First-principles data

When C24H10F10Hg (P-1) is calculated with r2SCAN+rVV10, the electron mass (at 12° from a) is 2.9 m_e and the electron mass (at 12° from the normal to the ac plane) is 8.9 m_e.

When Rb5NaO2Se (P4/mmm) is calculated with r2SCAN+rVV10, the electron mass (in the ab plane) is 0.50 m_e and the electron mass (along c) is 0.45 m_e.

We ran r2SCAN on Ho2CuGe4O12 (P-1) and found that its electron mass (at 13° from [1−10]) is 4.3 m_e, its electron mass (at 6° from the normal to the ab plane) is 10 m_e and its electron mass (at 10° from [110]) is 33 m_e.

When K2Sn3Br8 (C2/m) is calculated with r2SCAN+rVV10, the electron mass (along b) is 0.36 m_e, the electron mass (at 2° from c) is 0.56 m_e and the electron mass (at 2° from the normal to the bc plane) is 1.3 m_e.

When C17H19IN2O (P-1) is calculated with r2SCAN+rVV10, the electron mass (at 22° from [1−1−1]) is 1.4 m_e, the electron mass (at 16° from [11−1]) is 3.2 m_e and the electron mass (at 13° from [1−11]) is 16 m_e.

We ran r2SCAN+rVV10 on C10H8Br2N2Pb (C2/c) and found that its electron mass (along c) is 1.1 m_e, its electron mass (normal to the bc plane) is 5.5 m_e and its electron mass (along b) is 6.2 m_e.

We ran r2SCAN on Na2CdSi2O6 (Pmn2_1) and found that its electron mass (along c) is 0.47 m_e, its electron mass (along a) is 0.47 m_e and its electron mass (along b) is 0.48 m_e.

When KTaBr3Cl3 (R3m) is calculated with r2SCAN+rVV10, the electron mass (in the ab plane) is 1.6 m_e and the electron mass (along c) is 1.6 m_e.

When K2PdICl3 (Amm2) is calculated with r2SCAN+rVV10, the electron mass (along c) is 0.39 m_e, the electron mass (along b) is 0.68 m_e and the electron mass (along a) is 6.3 m_e.

When MgIrNbO6 (P4_2nm) is calculated with r2SCAN, the electron mass (in the ab plane) is 3.8 m_e.

When C8H15F6N2P (P2_1/m) is calculated with r2SCAN+rVV10, the electron mass (at 6° from c) is 3.8 m_e, the electron mass (along b) is 10 m_e and the electron mass (at 6° from the normal to the bc plane) is 30 m_e.

When Fr2PoBr2Cl4 (I4/mmm) is calculated with r2SCAN+rVV10, the electron mass (in the ab plane) is 0.74 m_e and the electron mass (along c) is 0.43 m_e.

We ran r2SCAN+U on Fe4Ta2O9 (Cc) and found that its electron mass (at 6° from [10−1]) is 2.9 m_e, its electron mass (at 27° from the normal to the bc plane) is 5.5 m_e and its electron mass (along b) is 6.3 m_e.

When Na2UGeSe4 (P2/m) is calculated with r2SCAN+rVV10, the electron mass (along b) is 3.0 m_e and the electron mass (along c) is 5.5 m_e.

When Ba2TiTaO6 (Immm) is calculated with r2SCAN+U, the electron mass (along a) is 0.44 m_e, the electron mass (along b) is 0.45 m_e and the electron mass (along c) is 20 m_e.

We ran r2SCAN+rVV10 on C6H6I2N2O (P-1) and found that its electron mass (at 16° from c) is 1.7 m_e, its electron mass (at 11° from [1−10]) is 7.8 m_e and its electron mass (at 18° from [110]) is 20 m_e.

We ran r2SCAN+rVV10 on KTlSiTe2S (C2/m) and found that its electron mass (at 8° from a) is 0.45 m_e, its electron mass (at 8° from the normal to the ab plane) is 1.8 m_e and its electron mass (along b) is 2.9 m_e.

We ran r2SCAN+rVV10 on SrYAgSe3 (P2_1/m) and found that its electron mass (along b) is 0.32 m_e, its electron mass (at 5° from a) is 0.34 m_e and its electron mass (at 5° from the normal to the ab plane) is 2.1 m_e.

We ran r2SCAN+rVV10 on PtSe2Br6 (P-1) and found that its electron mass (at 8° from [1−10]) is 0.22 m_e, its electron mass (at 10° from the normal to the ab plane) is 1.1 m_e and its electron mass (at 10° from [110]) is 7.5 m_e.

We ran r2SCAN+rVV10 on InSeCl (P21/c) and found that its electron mass (at 8° from the normal to the ab plane) is 0.53 m_e, its electron mass (along b) is 0.65 m_e and its electron mass (at 8° from a) is 0.76 m_e.

We ran r2SCAN on LiGeTaO5 (P2_1/c) and found that its electron mass (at 3° from c) is 0.74 m_e, its electron mass (at 3° from the normal to the bc plane) is 1.7 m_e and its electron mass (along b) is 4.7 m_e.

We ran r2SCAN on trirutile-type Bi2MgO6 and found that its electron mass (in the ab plane) is 0.19 m_e and its electron mass (along c) is 0.19 m_e.

We ran r2SCAN on ordered Rb0.25K0.75F (Cmmm) and found that its electron mass (along c) is 0.53 m_e, its electron mass (along b) is 0.53 m_e and its electron mass (along a) is 0.54 m_e.

We ran r2SCAN+U on Pb3Mn3(TeO6)(PO4)2 (P321) and found that its electron mass (in the ab plane) is 0.56 m_e and its electron mass (along c) is 0.53 m_e.

When Sm2PuN4 (Pbam) is calculated with r2SCAN, the electron mass (along c) is 0.90 m_e and the electron mass (along b) is 7.8 m_e.

We ran r2SCAN on Li2In(HPO4)(PO4) (P2_1) and found that its electron mass (along b) is 0.56 m_e, its electron mass (at 2° from [10−1]) is 0.59 m_e and its electron mass (at 26° from the normal to the bc plane) is 0.68 m_e.

When CaTiN2 (Pna2_1) is calculated with r2SCAN, the electron mass (along c) is 0.45 m_e, the electron mass (along a) is 2.0 m_e and the electron mass (along b) is 3.0 m_e.

We ran r2SCAN on AlRhSe3 (Pnma) and found that its electron mass (along b) is 0.87 m_e, its electron mass (along a) is 1.1 m_e and its electron mass (along c) is 1.2 m_e.

We ran r2SCAN on langasite-type La3Ga5GeO14 and found that its electron mass (in the ab plane) is 0.48 m_e and its electron mass (along c) is 0.43 m_e.

We ran r2SCAN+U on Nd2CoPtO6 (P21/c) and found that its electron mass (along b) is 1.7 m_e, its electron mass (at 10° from a) is 3.0 m_e and its electron mass (at 10° from the normal to the ab plane) is 6.1 m_e.

We ran r2SCAN+rVV10 on Bi2S3 (C2/m) and found that its electron mass (at 3° from a) is 0.11 m_e, its electron mass (along b) is 0.33 m_e and its electron mass (at 3° from the normal to the ab plane) is 0.65 m_e. Measurements on Bi2S3 (Pnma) find an electron mass of 0.76 m_e (polycrystal, 3.4e+19 carriers per cm³, 295 K).

We ran r2SCAN+rVV10 on C9H23N3Si (P-1) and found that its electron mass (at 12° from [10−1]) is 0.88 m_e, its electron mass (at 15° from [101]) is 1.2 m_e and its electron mass (at 15° from the normal to the ac plane) is 1.5 m_e.